compound & space group & case & theory & remark & result & lab value \\
\hline
YAG (Y$_{3}$Al$_{5}$O$_{12}$) & Ia$\bar{3}$d & - & r2SCAN0 & - & ε$_{s}$ 10 & static permittivity = 10.6 (garnet) \\
rutile MnF$_{2}$ & - & - & SCAN & - & longitudinal elastic wave velocity 6.00 km/s; shear sound velocity 2.77 km/s; θ$_{Debye}$ 384 K & longitudinal speed of sound = 5.777 km/s (rutile, 298 K, isotropic Hill average from single-crystal elastic constants, ultrasonic pulse), transverse speed of sound = 2.841 km/s (rutile, 300 K, Hill average of single-crystal constants, pulse ultrasonic), Debye temperature = 367 K (rutile, from elastic constants) \\
CrB-type NiB & - & - & r²SCAN & - & unit-cell edge length a 2.917 Å; cell length b 7.308 Å; lattice constant c 2.964 Å & a = 2.925, b = 7.396, c = 2.966 Å (diffraction, on the paper's own axes) \\
Na$_{2}$SO$_{3}$ & P$\bar{3}$ & - & GGA-PBE & - & unit-cell edge length a 5.535 Å; lattice constant c 6.248 Å & a = 5.451, c = 6.152 Å (hexagonal) \\
BaGd$_{2}$ZnO$_{5}$ & Pnma & - & BLYP & of the electrons alone, at long wavelengths & refractive index (RI) 2.16; double refraction 0.0316 & - \\
InSb2S4Cl & C2/m & - & HSE & - & theoretical band gap E$_{g}$ 2.3 eV & band gap = 1.8 eV (UV-vis diffuse reflectance) \\
malayaite (CaSnSiO$_{5}$) & - & - & r2SCAN, Reuss's bound at 300 K & - & bulk modulus B 116 GPa & - \\
yuanjiangite (AuSn) & - & - & HSEsol & - & unit-cell edge length a 4.321 Å; lattice constant c 5.537 Å & a = 4.322, c = 5.523 Å (hP4) \\
thulium nickel borocarbide & I4/mmm & - & optB86b-vdW & - & ΔH$_{f}$ -0.6 eV atom⁻¹ & - \\
V$_{5}$Ge$_{3}$ & I4/mcm & - & optB86b-vdW & - & mean atomic volume 14 Å3/atom & V5Ge3 (P63/mcm): volume = 14.23 Å³/atom (diffraction) \\
CdI2-type CoBr$_{2}$ & - & - & r2SCAN+rVV10 & - & cohesive energy 3.28 eV atom⁻¹ & cohesive energy = 2.99 eV per atom (heats of formation) \\
CeRu₂Si₂ & #139 & - & HSEsol, Reuss's bound, as under hydrostatic pressure & - & bulk modulus B 135 GPa & - \\
tetragonal U$_{3}$Si & - & - & rVV10 & - & ΔH$_{f}$ -0.3 eV atom⁻¹ & formation enthalpy = -22 kcal/mol (298 K) \\
Na$_{2}$Te & Fm$\bar{3}$m & using the r2SCAN-rVV10 relaxed structure & CAM-B3LYP & - & theoretical band gap E$_{g}$ 5.5 eV & - \\
DyFeO3 & Pnma & - & HSE & 4f moments left out & Fe spin magnetic moment m$_{s}$ 3.98 Bohr magnetons & - \\
C15 RbBi$_{2}$ & - & - & vdW-DF3-opt2 & - & longitudinal elastic wave velocity 2.46 km/s; shear sound velocity 1.17 km/s; θ$_{Debye}$ 118 K & Debye temperature = 127 K (single crystal, calorimetric, low-temperature specific heat) \\